DFT-r2SCAN run on InV₂O₆ (space group P1̄, #2) finished: enthalpy of formation = -2.36 eV/atom
r2SCAN+rVV10 run on Li₂IrSn (space group F4̄3m, #216) finished: cell volume per atom = 15.0 Å³/atom
DFT-r2SCAN run on TlSr₂CaCu₂O₇(201) surface (space group P4/mmm, #123) finished: surface energy γ = 1.09 J/m2
DFT-r2SCAN run on Zr₂Mn₁₂GaSn₁₁ (space group P6̄m2, #187) finished: cell volume per atom = 18.6 Å³/atom
DFT-HSE06 run on BaLa₃MgAlO₈ (space group Pmc2₁, #26) finished: theoretical minimum direct band gap = 4.52 eV, bandgap calculated with spin–orbit coupling (SOC) = 4.42 eV, ρ_calc = 6.40 g/cm^3, energy above the convex hull of competing phases = 47 meV per atom
DFT-r2SCAN run on Ti₃TaGe₂C₂ (space group P3m1, #156) finished: theoretical E_gap = 0.00 eV
r2SCAN+U+rVV10 run on AgCuF₃ (space group P2₁/c, #14) finished: maximum atomic magnetic moment μ_max = 0.79 μ_B, saturation magnetisation μ_0M_s = 0.00 T, energy of the lowest non-ferromagnetic order relative to the ferromagnetic state = -16 meV per magnetic atom
DFT-r2SCAN run on HfTa₂B₆(101̄3) surface (space group P6/mmm, #191) finished: work function Φ = 4.37 eV
r2SCAN+rVV10 run on BaCaP₄O₁₂(012) surface (space group P2₁/c, #14) finished: surface energy γ = 0.70 J/m2
DFT-r2SCAN run on Sr₂NiRh (space group P2₁/m, #11) finished: maximum atomic magnetic moment μ_max = 0.50 μ_B, saturation magnetisation μ_0M_s = 0.00 T, abs(P(EF)) = 0.00 %, energy of the lowest non-ferromagnetic order relative to the ferromagnetic state = -8 meV per magnetic atom
DFT-r2SCAN run on ZrSnO₄ (space group Cmmm, #65) finished: cell volume per atom = 12.5 Å³/atom
DFT-r2SCAN run on AlHf₄N₃ (space group P6₃/mmc, #194) finished: ρ_calc = 11.94 g/cm^3, energy above the convex hull of competing phases = 21 meV per atom, E_coh per atom = 6.97 eV/atom, Fermi-level density of states = 0.23 per eV per atom
DFT-r2SCAN run on Sr₃Al₂O₆ (tristrontium aluminate) (space group P2₁/c, #14) finished: bulk elastic modulus = 75 GPa
DFT-r2SCAN run on bcc tantalum finished: cell volume per atom = 18.1 Å³/atom; vs experimental value: volume 18.06 Å³/atom (diffraction)
r2SCAN+rVV10 run on SrAlSiN3 (space group P21) finished: net magnetic moment μ = 0.00 μB per atom
AFQMC on cohesion (against r2SCAN) run on CaBeO₂ (space group P3₁21, #152) finished: change in cohesive energy on going from DFT to auxiliary-field QMC = -0.16 eV/atom
DFT-r2SCAN run on antiperovskite Co₃SnC (space group Pm3̄m, #221) finished: enthalpy of formation = 0.15 eV/atom
DFT-r2SCAN run on Hf₃V₂Ge₃ (space group P6₃/mcm, #193) finished: enthalpy of formation = -0.71 eV/atom
DFT-r2SCAN run on Ac3CoO6 (space group Cmc21) finished: bulk elastic modulus = 104 GPa
DFT-r2SCAN run on Cs₂V₄O₉ (space group I4̄2d, #122) finished: enthalpy of formation = -2.61 eV/atom
DFT-r2SCAN run on HfNiGa (space group P-62m), (0001) surface, no spin finished: surface energy γ = 2.26 J/m2
r2SCAN+rVV10 run on Rb4OBr2 (space group I4/mmm) finished: ρ_calc = 3.47 g/cm^3, energy above the convex hull of competing phases = 17 meV per atom, E_coh per atom = 2.92 eV/atom
DFT-r2SCAN run on Al2TeS2 (space group I41md), (110) surface finished: surface energy γ = 0.55 J/m2
DFT-r2SCAN run on rock salt cesium fluoride, treated as non-magnetic finished: shear elastic modulus = 10.7 GPa, Young's modulus E = 28.2 GPa; vs experimental value: CsF (NaCl structure, Fm-3m): shear modulus 9.61 GPa (polycrystal, 298 K, Voigt-Reuss-Hill average of single-crystal constants, from single-crystal elastic constants), Young's modulus 25.41 GPa (polycrystal, 298 K, Voigt-Reuss-Hill average of single-crystal constants, from single-crystal elastic constants)
r2SCAN+rVV10 run on KCu2NbS4 (space group Ama2) finished: cell volume per atom = 22.8 Å³/atom
diffusion Monte Carlo on cohesion (with LDA's fixed nodes) run on Mg3P2 (space group P-3m1) finished: diffusion Monte Carlo cohesive energy = 3.03 eV/atom
DFT-r2SCAN run on Fe₅Ni₃ (space group Cmmm, #65) finished: cell volume per atom = 11.4 Å³/atom
r2SCAN+U run on In₃VO₆ (space group Ia3̄, #206) finished: maximum atomic magnetic moment μ_max = 1.59 μ_B, saturation magnetisation μ_0M_s = 0.00 T, energy of the lowest non-ferromagnetic order relative to the ferromagnetic state = -2 meV per magnetic atom
r2SCAN+rVV10 run on rock salt scandium arsenide finished: cell volume per atom = 20.3 Å³/atom; vs experimental value: volume 20.39 Å³/atom (diffraction)
DFT-r2SCAN run on Sr₂IrNbO₆ (space group C2/m, #12) finished: enthalpy of formation = -2.62 eV/atom
DFT-r2SCAN run on Ga₄Al₂O₉ (space group P3̄c1, #165) finished: shear elastic modulus = 119 GPa, Young's modulus E = 308 GPa
DFT-HSE06 run on BaAu₂SiSe₄ (space group I222, #23) finished: theoretical E_gap = 1.55 eV